Q: What does DFT-r2SCAN give for monoclinic BFeMn(100) surface (C2/m)?
A: The work function is 3.9 eV.

Q: What does r2SCAN+rVV10 give for orthorhombic Hf4N2Zn (Cmcm)?
A: The net spin moment is 0.0 μB/atom.

Q: What does DFT-r2SCAN give for hexagonal Bi3InZr5 (P63/mcm)?
A: The net spin moment is 0.0 μB/atom.

Q: What does r2SCAN+rVV10 give for clinopyroxene GeMgO3 (C2/c)?
A: The volume is 11 A^3/atom.
Experimentally, GeMgO3 (C2/c) has a volume of 10.88 Å³/atom (293 K, diffraction).